Computed values

| Compound | Space group | Case | Functional | Remark | Result | measured |
|---|---|---|---|---|---|---|
| alpha-tantalum hemicarbide | - | biaxially strained by -1% in the (0001) plane | DFT (LDA) | - | calculated energy band gap 0.00 eV | unstrained Ta2C (P-3m1): band gap 0 eV (a metal, no gap) |
| Ga2O3 (gallium oxide) | R3m | - | SevenNet-0 (machine-learned potential) | - | minimum optical phonon frequency ω_min at the Γ point (imaginary modes negative) 116.3 cm-1 | - |
| Cs4Au6S5 | P31m | biaxially strained by +3% in the (0001) plane | DFT-PBEsol | - | electron effective mass m* 0.82 m_e | - |
| CoPt2Ni | Pmmm | -1.5% biaxial strain in the (100) plane | PET-OMat-S (machine-learned potential) | - | E(ε) − E(0) 6.976 meV per atom; average of the two in-plane principal stresses (tension taken as positive) -5.634 GPa | - |
| HfSnO4 | Pmn2_1 | P = 2 GPa | DFT-PBE | - | orientationally averaged effective hole mass (harmonic average) 1.716 m_e | - |
| Ga2Al2NP3 | Fmm2 | - | HSE06+D3(BJ) | - | calculated energy band gap 1.91 eV | - |
| WNbTe4 | - | ultrathin sheet, +2% equibiaxial in-plane strain | rSCAN | - | calculated energy band gap 0.00 eV | - |
| CoNi | R-3m | - | DFT-PBEsol | - | N(E) within ~0.2 eV of E_F 1.086 states/eV per atom; mean Fermi speed 3.447 10⁵ m/s; spin polarisation near the Fermi level -70.92 %; max. atomic spin moment m_s 1.618 μB; relative energy vs. the P2/m polymorph 4.31 meV per atom | CoNi (Fm-3m): ordered moment 1.8 μB (for Co, neutron diffraction) |
| In4BP4As | Imm2 | - | MACE-MPA-0 (machine-learned potential) | - | ΔE_f -0.03 eV per atom | - |
| sobolevskite (PdBi) | P6_3/mmc | at the lattice parameters of PdTe | DFT-PBEsol | - | basal-plane ρλ 9.204 10⁻¹⁶ Ω m²; ρλ along the c-axis 10.84 10⁻¹⁶ Ω m² | - |
| RuIr | P4/mmm | shear strain of +0.75% between the [001] and [110] directions | DFT-r2SCAN | - | N(E) within ~0.2 eV of E_F 0.841 states/eV per atom; mean Fermi speed 7.243 10⁵ m/s | - |
| Ge3S4Se2 | P-3m1 | - | optB88-vdW | - | ΔE_f -0.25 eV per atom | - |
| HfSiO4 (hafnium silicate) | F-43m | - | DFT-PBEsol | - | minimum optical phonon frequency ω_min at the Γ point (imaginary modes negative) 54.29 cm-1; direction-averaged optical dielectric constant 2.243; long-wavelength refractive index n_∞ averaged over polarisation directions 1.498; n_e − n_o 0.000 | HfSiO4 (phase not stated): electronic permittivity 3.8 |
| MnVAsSb | P3m1 | P = 4 GPa | DFT-PBE | - | net magnetization 0.84 μ_B/atom | - |
| 2H-WSe2 | P63/mmc | +1.6% biaxial strain in the (0001) plane, other dimensions held | PBE+D3(BJ) | - | E(ε) − E(0) 7.111 meV per atom; average of the two in-plane principal stresses (tension taken as positive) 3.557 GPa | - |
| MoTe4Br | - | ultrathin sheet, in-plane uniaxial ε = +2%, ⊥ shortest lattice translation | HSE06@PBE | - | electron affinity (EA) 3.75 eV | - |
| NbTaMo2Si4 | Pmmm | - | DFT-PBEsol | - | calculated density 8.128 g/cm3; mean nearest-neighbour (NN) spacing 2.544 Å; length of lattice vector a 3.361 Å; unit-cell parameter b 4.566 Å; length of lattice vector c 7.697 Å; mean Mo-site bond distance (CN = 12) 2.791 Å | - |
| InGa4AlN6 | Cm | uniaxially strained by -1% along [100] | DFT (LDA) | - | atomic volume 11.5 Å3/atom | - |
| NaLiCrO4 | Cmcm | - | DFT-PBEsol | - | atomic volume 12.5 Å3/atom | - |
| W2Re2Se7Te | Pm | - | PBE+D3(BJ) | - | N(E) within ~0.4 eV of E_F 0.172 states/eV per atom | - |
| TaS2 (tantalum disulfide) | - | ultrathin sheet, +1% equibiaxial in-plane strain | DFT-PBE | without LO-TO splitting | top zone-centre optical mode 384 cm-1 | - |
| YLi2B2C | I4/mmm | - | DFT-r2SCAN | - | N(E) within ~0.2 eV of E_F 0.299 states/eV per atom | - |
| Co2Cu | I4/mcm | at 6 GPa | DFT-PBE | - | net magnetization 1.11 μ_B/atom | - |
| FePS3 (iron phosphorus trisulfide) | C2/m | biaxially strained by +1.2% in the (001) plane | DFT (LDA) | not the ground state; doubtful: it relaxed to a cell whose proportions differ from the given one's by over 8% | atomic volume 15.8 Å3/atom | unstrained FePS3 (C2/m): volume 19.73 Å³/atom (diffraction) |